crystal & symmetry & system & method & remark & magnetic moment [μ_B/atom] & expt. \\
\hline
Mn$_2$Ni$_2$Au & P4/mbm, tetragonal & - & HISS & - & 1.85 & - \\
NbFe$_3$ & Pm$\bar{3}$m, cubic & on the lattice of VFe3 & r2SCAN meta-GGA & - & 1.20 & - \\
TiMoCu$_4$Ag$_2$ & P$\bar{4}$m2, tetragonal & - & DFT (PBEsol) & - & 0.46 & - \\
DyCu2Si2 & I4/mmm & +2% uniaxial strain along [001] & MS-B86bl & doubtful: the cells may be in different spin or electronic states, so their differences needn't come from the stated change & 0.93 & - \\
Ba$_4$TiRu$_3$O$_{12}$ & R$\bar{3}$m, rhombohedral & at 2.5 GPa & MS1 & - & 0.20 & - \\
Fe$_2$NiB & I$\bar{4}$, tetragonal & +1% uniaxial strain along [001] & HSE06 hybrid DFT & - & 1.58 & - \\
Mn5Al6 & Immm & - & r2SCAN+rVV10 & - & 1.28 & - \\
Co$_2$AsO$_6$ & P$\bar{3}$1m, trigonal & - & r2SCAN meta-GGA & - & 0.11 & - \\
NbMnGaC & P$\bar{6}$m2, hexagonal & on the lattice of VMnGaC & TASK & - & 0.56 & - \\
Cr4Zn2CAs & P-3m1 & - & AM05 & - & 0.00 & - \\
TiMoCo10 & R-3 & - & r2SCAN meta-GGA & doubtful & 1.09 & - \\
Cr2NiIr5 & I4/mmm & - & r2SCAN+rVV10 & - & 0.37 & - \\
MnCo$_4$Te$_6$ & R$\bar{3}$, rhombohedral & -1% biaxial strain in the (0001) plane & r2SCAN meta-GGA & not the ground state & 0.66 & - \\
FeCu$_7$ & Fm$\bar{3}$m, cubic & - & vdW-DF2 & not the ground state & 0.31 & - \\
MnPb$_4$ & Fmmm, orthorhombic & - & MVS & not the ground state & 0.00 & - \\
MnBiO$_4$ & I4$_1$/amd, tetragonal & spins up-up-down-down & LDA+U & - & 0.00 & - \\
Pd3Co & P63/mmc & - & WC & - & 0.78 & Pd3Co (alloy, Fm-3m): saturation moment per atom 0.85 μB (magnetic induction) \\
Mn$_3$Pd$_5$ & P4/mmm, tetragonal & spins ferromagnetic & r2SCAN meta-GGA & - & 1.76 & - \\
ordered VS$_{0.5}$Se$_{1.5}$ & Pmm2, orthorhombic & - & SOGGA & - & 0.29 & - \\
CrIBr$_2$ & C2, monoclinic & spins alternating (100) planes & r2SCAN meta-GGA & - & 0.00 & - \\
UPtSb & P6$_3$/mmc, hexagonal & - & DFT (PBEsol) & - & 0.75 & - \\
Co$_5$O$_8$ & F$\bar{4}$3m, cubic & - & PBEsol+SOC & - & 0.38 & - \\
Al$_{5}$IrNiCo$_{2}$Ru & Amm2, No. 38 & - & optB88-vdW & - & 0.00 & - \\
TiVCr2N4 & Pmmm & at 4 GPa & r2SCAN meta-GGA & - & 0.87 & - \\
Ca$_2$RhAlO$_6$ & C2/m, monoclinic & - & HSE06 hybrid DFT & - & 0.20 & - \\
Y2Co4SiGe & Amm2 & spins alternating (010) planes & HSE06 hybrid DFT & - & 0.00 & - \\
Ti$_2$VMoTe$_8$ & Pmm2, orthorhombic & - & rev-vdW-DF2 & - & 0.05 & - \\
defect chalcopyrite manganese gallium selenide & - & +1% uniaxial strain along [001] & HSE06 hybrid DFT & - & 0.71 & - \\
CrMnAs$_2$ & Pmn2$_1$, orthorhombic & - & HSEsol & doubtful: it relaxed to a cell whose proportions differ from the given one's by over 8% & 1.75 & - \\
Zr$_3$Cr$_2$C$_2$N$_3$ & I4mm, tetragonal & - & MS1 & - & 0.56 & - \\
MnCoB2 & Pmc21 & - & PBEsol+SOC & - & 0.48 & Co0.5Mn0.5B (alloy, Pnma): saturation moment per atom 0.4245 μB (VSM) \\
Fe$_5$Cd & Cmmm, orthorhombic & on the lattice of Fe5Zn & DFT (PBEsol) & - & 1.82 & - \\